DFT results

Within PET-OMAD-S (machine-learned potential), a neutral Ga-on-Ge antisite (site 2 of 3) in La2Zn3GaGe4 [P-4m2, no. 115] (30-atom cell, μ_i = μ_i(pure element)) (remark: doubtful: it relaxed to a cell whose proportions differ from the given one's by over 8%) is found to have an E_f of -0.20 eV. Within GGA-PBEsol, Pb incorporated on the Cr sublattice (4-fold site) in Cr23C6 [Fm-3m, no. 225] (1 in every 23 substituted) is found to have a density of electronic states g(E) within roughly 0.4 eV on either side of the Fermi level of 0.897 states/eV per atom. The (111) surface plane of Zr3Sn [Pm-3m, no. 221] (film thickness 10.2 Å) was studied in GGA-PBEsol, where its WF equals 4.27 eV. F substituting for O in Ba2SrRuO6 [R-3] (1 in 18) was studied in HSE06 (remark: not the ground state; doubtful: the cell isn't fully relaxed), where its density of electronic states g(E) within roughly 0.4 eV on either side of the Fermi level equals 0.019 states/eV per atom, its net spin magnetic moment per cell equals 7 μB and its maximum local spin moment equals 1.704 μB. Within HSE06, Au substituting for Al (site 1 of 3) in WAl5 [P6322] (1 in 30) is found to have a density of electronic states g(E) within roughly 0.4 eV on either side of the Fermi level of 0.201 states/eV per atom. Within r²SCAN, the (11-20) surface of Sc2HfIr2 [P-3m1] (8.9 Å film) is found to have a density of electronic states g(E) within roughly 0.2 eV on either side of the Fermi level of 0.807 states/eV per atom. Within WC, the (100) surface of Ti5Zn2Al [I4/mmm] (9.9 Å film) is found to have a theoretical electronic band gap of 0.00 eV. Within HSE06+D3(BJ), H incorporated on the O sublattice in cinnabar-type mercury(II) oxide (16.7% H-doped) is found to have a theoretical largest gap near E_F of 0.258 eV and a theoretical gap between the highest occupied and lowest unoccupied levels of 0.000 eV. In the lab, undoped HgO (Pnma) shows a band gap of 2.19 eV (powder, photoconductivity). Within GGA-PBEsol, BaAuIn3 [I4mm] is found to have a formation energy of -0.52 eV atom⁻¹. Within GGA-PBEsol, Sn incorporated on the In sublattice (site 3 of 3) in Cu4In3AlSe8 [P1, no. 1] (1 in every 6 substituted) is found to have a theoretical gap between the highest occupied and lowest unoccupied levels of 0.000 eV. Within MACE-MPA-0 (machine-learned potential), SrBiAs [Cmcm, no. 63] is found to have a volume of 30.9 Å³ per atom. Within GGA-PBEsol, a neutral Fe-on-Pt antisite (next to 8 Fe and 4 Pt) in Fe5Pt3 [Cmmm, no. 65] (32-atom simulation cell, Pt-rich chemical potentials) is found to have an E_f of 0.86 eV. Ga incorporated on the Zn sublattice (site 1 of 2) in MgZn4O5 [Immm, no. 71] (1 in every 20 substituted) was studied in SevenNet-0 (machine-learned potential), where its ΔE_sub equals 0.16 eV. Within r2SCAN+rVV10, Ge substituting for As (site 1 of 2) in Rb2As2SSe3 [P1] (1 in 8) is found to have a net spin magnetic moment per cell of 1 μB and a maximum local spin moment of 0.181 μB. Within HSE06, the (110) surface plane of L21 HfNi2Al (film thickness 6.4 Å) (remark: doubtful: it includes the strain energy of another functional's geometry) is found to have a surface formation energy of 1.81 J/m^2. Within HSE06, CaPb4S5 [Immm, no. 71] is found to have a theoretical electronic band gap of 1.34 eV.